HfSnS4 (Cmmm) by MACE-MPA-0 (machine-learned potential) -> volume 23.0 Å³ per atom
rhombohedral quadruple perovskite Mn7HgO12 by PBE+U -> volume 10.6 Å³ per atom
CoAu2Ag (Pmm2), (001) in-plane biaxial strain of +0.5% by EAM (force field) -> volume 15.6 Å³ per atom
CuZn2CdO4 (Pm) by DFT-PBEsol -> volume 12.7 Å³ per atom
YbGeP2 (P3m1), under an applied pressure of 1 GPa by DFT (r2SCAN) -> volume 25.0 Å³ per atom
Ta3CN2 (Amm2), -1.2% biaxial strain in the (001) plane by DFT-PBEsol -> volume 11.3 Å³ per atom
TlInP2 (R3m), -2% biaxial strain in the (11-20) plane by MACE-MPA-0+D3(BJ) (machine-learned potential) -> volume 26.0 Å³ per atom
Sr2SnS4 (Ama2), uniaxial strain ∥ [100]: +1% by DFT (r2SCAN) -> volume 27.4 Å³ per atom; vs experimental value: unstrained Sr2SnS4 (Ama2): volume 26.61 Å³/atom (diffraction)
HfTiSi2O8 (P2) by DFT-PBE -> volume 10.8 Å³ per atom
dhcp Pd, (0001) in-plane biaxial strain of +3% by PET-OMat-S (machine-learned potential) -> volume 15.8 Å³ per atom; vs experimental value: unstrained Pd (Fm-3m): volume 14.75 Å³/atom (diffraction)
Mg5Zn3O8 (R3m), -0.5% biaxial strain in the (0001) plane by rigid-ion Morse (force field) -> volume 9.3 Å³ per atom
Cu4Zn4AsP3 (P-43m), +3% biaxial strain in the (001) plane by DFT (LDA) -> volume 14.7 Å³ per atom
HfZr3TiN5 (Cm), uniaxial strain ∥ [001]: -2.4% by PET-MAD-S 1.6 (machine-learned potential) -> volume 11.5 Å³ per atom
TiSn2S4Se2 (P-3m1) by PBE+D3(BJ) -> volume 22.2 Å³ per atom
Sn2TiN2O (I4/mmm) by SevenNet-l3i5 (machine-learned potential) -> volume 13.7 Å³ per atom
TiPt3Al8 (C222) by DFT-PBEsol -> volume 16.5 Å³ per atom